Simulation summary

DFT-PBEsol run on beta-LiAl (Fd-3m), +3% uniaxial strain along [111] finished: room-temperature resistivity = 29.3 micro-ohm cm [experiment: unstrained LiAl (Fd-3m): resistivity = 27 μΩ cm (295 K)]
LAK run on SrCu2Ge2 (I4/mmm, #139) finished: calculated E_g = 0.00 eV
PET-OMat-S (machine-learned potential) run on YLiGe (P63mc, #186) finished: elastic constant C44 = 58.47 GPa, polycrystalline Poisson's ratio ν (Hill average) = 0.168, longitudinal wave velocity of the polycrystalline aggregate = 5.348 km/s, transverse acoustic velocity v_T in polycrystalline form = 3.380 km/s, θ_D from elastic constants = 407.2 K
DFT-r2SCAN run on purple plague (AuAl2) (Fm-3m, #225), (001) plane strained biaxially by +2%, remaining dimensions unchanged finished: phonon contribution to the basal-plane electrical resistivity at room temperature = 6.516 micro-ohm cm, c-axis ρ_e-ph at room temperature = 6.665 micro-ohm cm, total EPC strength λ = 0.375, electronic mean free path at room temperature = 17.08 nm [experiment: unstrained AuAl2 (Fm-3m): resistivity = 8 μΩ cm; unstrained AuAl2 (face-centred cubic, Fm-3m): resistivity = 7.9 μΩ cm]
PET-OMAD-S (machine-learned potential) run on Ti3Pt (Pm-3n, #223) (remark: without LO-TO splitting) finished: highest phonon wavenumber at q = 0 (without LO–TO splitting) = 312 1/cm
DFT-PBEsol run on NaLaS2 (R-3m, #166) (remark: without LO-TO splitting) finished: highest phonon wavenumber at q = 0 (without LO–TO splitting) = 242 1/cm
DFT-PBE run on WN (P63/mmc) finished: average volume per atom = 10.4 Å³ per atom [experiment: WN (P-6m2): volume = 10.23 Å³/atom (diffraction)]
DFT (LDA) run on AlAs, ε = -3% along [111], all other strain components zero finished: electron band mass = 0.38 m₀ [experiment: unstrained AlAs (zincblende, F-43m): electron mass = 0.35 m_e (300 K)]
DFT-r2SCAN run on zinc-blende AlP (F-43m), -1% biaxial strain in the (001) plane finished: E_strain = 1.828 meV atom⁻¹, half-trace of the in-plane stress tensor (compression negative) = -1.438 GPa
DFT-r2SCAN run on Nb3Ir (Pm-3n) finished: room-temperature resistivity = 29.9 micro-ohm cm
MACE-MPA-0 (machine-learned potential) run on TiTaRu2 (P4/mmm, #123) finished: shear modulus (VRH average) = 58.77 GPa, Hill Young's modulus E_H = 162.2 GPa, elastic constant C11 = 324.5 GPa, elastic constant C12 = 159.5 GPa, elastic constant C13 = 203.1 GPa, elastic constant C33 = 249.3 GPa
PW91 run on HfNbN (P3m1, #156) finished: formation energy per atom = -1.11 eV per atom